Computed values

Q: What does GGA-PBEsol give for 1T-PdSe<sub>2</sub> (No. 164) (+2.25% shear strain between [0001] and [1-100]) (remark: without LO-TO splitting)?
A: The ω<sub>max</sub>(Γ) is 226 cm-1.
As measured, unstrained PdSe2 (orthorhombic puckered pentagonal layered, Pbca) has a highest zone-centre phonon of 271.5 cm⁻¹ (300 K, Raman).

Q: What does Stillinger-Weber (force field) give for ordered Hg<sub>0.125</sub>Zn<sub>0.875</sub>Se (No. 156) (remark: without LO-TO splitting)?
A: The ω<sub>max</sub>(Γ) is 334 cm-1.

Q: What does GGA-PBEsol give for LiAu<sub>2</sub>ZnAl (No. 156) (remark: without LO-TO splitting)?
A: The ω<sub>max</sub>(Γ) is 429 cm-1.

Task: estimate the r²SCAN result for CsCl-type KH (-2.4% biaxial strain in the (001) plane) (remark: without LO-TO splitting).
Answer: ω<sub>max</sub>(Γ) 484 cm-1

Q: What does HISS give for SrMg<sub>2</sub>Pb<sub>2</sub> (No. 139) (remark: without LO-TO splitting)?
A: The ω<sub>max</sub>(Γ) is 277 cm-1.

Q: What does GGA-PBEsol give for WO<sub>3</sub> (No. 113) (-1.5% biaxial strain in the (001) plane) (remark: doubtful: the cell's symmetry or starting geometry may have kept it from a lower structure; without LO-TO splitting)?
A: The ω<sub>max</sub>(Γ) is 1059 cm-1.

Q: What does PET-OMat-S (machine-learned potential) give for La<sub>2</sub>NiGa<sub>3</sub> (No. 25) (remark: without LO-TO splitting)?
A: The ω<sub>max</sub>(Γ) is 205 cm-1.

Q: What does r²SCAN give for Ti2Se (P63/mmc) (-1.2% biaxial strain in the (0001) plane) (remark: without LO-TO splitting)?
A: The ω<sub>max</sub>(Γ) is 337 cm-1.

Task: estimate the HSE result for LiZrCu<sub>4</sub> (No. 216) (remark: without LO-TO splitting).
Answer: ω<sub>max</sub>(Γ) 354 cm-1

Task: estimate the r²SCAN result for Rb4AuCl3 (Cmmm) (on the lattice of Rb4AuBr3) (remark: without LO-TO splitting).
Answer: ω<sub>max</sub>(Γ) 115 cm-1

Q: What does PET-MAD-S 1.6 (machine-learned potential) give for FrBiBr<sub>6</sub> (No. 148) (remark: without LO-TO splitting)?
A: The ω<sub>max</sub>(Γ) is 153 cm-1.

Q: What does SOGGA give for MgRuGa (Pmmm) (remark: without LO-TO splitting)?
A: The ω<sub>max</sub>(Γ) is 326 cm-1.

Task: estimate the HSE result for ZrPbO<sub>4</sub> (No. 109) (remark: without LO-TO splitting).
Answer: ω<sub>max</sub>(Γ) 743 cm-1

Q: What does PET-OMat-S (machine-learned potential) give for ordered HgS<sub>0.4</sub>Se<sub>0.2</sub>Te<sub>0.4</sub> (No. 12) (on the lattice of Sn5S2SeTe2) (remark: without LO-TO splitting)?
A: The ω<sub>max</sub>(Γ) is 202 cm-1.

Q: What does r²SCAN give for Li3Ti3Ir3SnSi2 (Imm2) (+1.5% biaxial strain in the (100) plane) (remark: without LO-TO splitting)?
A: The ω<sub>max</sub>(Γ) is 479 cm-1.

Task: estimate the r²SCAN+rVV10 result for WHf<sub>2</sub>S<sub>2</sub>Se<sub>4</sub> (No. 5) (remark: without LO-TO splitting).
Answer: ω<sub>max</sub>(Γ) 323 cm-1

Q: What does GGA-PBEsol give for A15 Nb<sub>3</sub>Au (+1.5% biaxial strain in the (111) plane) (remark: without LO-TO splitting)?
A: The ω<sub>max</sub>(Γ) is 231 cm-1.

Task: estimate the r²SCAN+D3(BJ)-ATM result for SnC (No. 136) (+1% uniaxial strain along [001]) (remark: without LO-TO splitting).
Answer: ω<sub>max</sub>(Γ) 695 cm-1

Q: What does GGA-PBEsol give for V2B3 (Cmcm) (+3% uniaxial strain along [100]) (remark: without LO-TO splitting)?
A: The ω<sub>max</sub>(Γ) is 955 cm-1.

Q: What does LDA give for rhombohedral Sb2Te3 (R-3m) (+1.6% uniaxial strain along [1-100]) (remark: without LO-TO splitting)?
A: The ω<sub>max</sub>(Γ) is 164 cm-1.
In experiments on unstrained Sb2Te3 (rhombohedral, R-3m), the highest zone-centre phonon is 165 cm⁻¹ (Raman spectroscopy).

Q: What does SevenNet-0 (machine-learned potential) give for K<sub>2</sub>Ag<sub>2</sub>ThS<sub>4</sub> (No. 12) (remark: without LO-TO splitting)?
A: The ω<sub>max</sub>(Γ) is 270 cm-1.

Q: What does HSE give for Cu3Au-type TaIr<sub>3</sub> (at 2 GPa) (remark: without LO-TO splitting)?
A: The ω<sub>max</sub>(Γ) is 191 cm-1.

Task: estimate the HSEsol result for L12 TiAl<sub>3</sub> (+3% shear strain between [110] and [001]) (remark: without LO-TO splitting).
Answer: ω<sub>max</sub>(Γ) 371 cm-1

Q: What does r²SCAN give for Cs<sub>5</sub>CuO<sub>2</sub>Te (No. 123) (at 0.5 GPa) (remark: without LO-TO splitting)?
A: The ω<sub>max</sub>(Γ) is 619 cm-1.

Q: What does r²SCAN give for B<sub>3</sub>As<sub>2</sub>Sb (No. 119) (remark: without LO-TO splitting)?
A: The ω<sub>max</sub>(Γ) is 695 cm-1.

Q: What does r²SCAN give for Ti<sub>2</sub>Sn (No. 194) (+3% biaxial strain in the (0001) plane, other dimensions held) (remark: without LO-TO splitting)?
A: The ω<sub>max</sub>(Γ) is 281 cm-1.

Q: What does GGA-PBEsol give for BaPt3Ag2 (P6/mmm) (on the lattice of BaPt3Cu2) (remark: without LO-TO splitting)?
A: The ω<sub>max</sub>(Γ) is 308 cm-1.

Q: What does GGA-PBEsol give for Al3NP2 (Imm2) (remark: without LO-TO splitting)?
A: The ω<sub>max</sub>(Γ) is 655 cm-1.

Q: What does r²SCAN give for chalcopyrite AgInTe<sub>2</sub> (remark: without LO-TO splitting)?
A: The ω<sub>max</sub>(Γ) is 164 cm-1.
In experiments on AgInTe2 (I-42d), the highest zone-centre phonon is 168 cm⁻¹ (far-infrared reflectivity).

Task: estimate the MACE-MPA-0 (machine-learned potential) result for InYTe2 (R3m) (remark: without LO-TO splitting).
Answer: ω<sub>max</sub>(Γ) 171 cm-1

Q: What does optB88-vdW give for 3R-Lu<sub>2</sub>CCl<sub>2</sub> (at 4.5 GPa) (remark: without LO-TO splitting)?
A: The ω<sub>max</sub>(Γ) is 570 cm-1.

Task: estimate the GGA-PBEsol result for Y3InN (Pm-3m) (+2.25% biaxial strain in the (001) plane) (remark: without LO-TO splitting).
Answer: ω<sub>max</sub>(Γ) 437 cm-1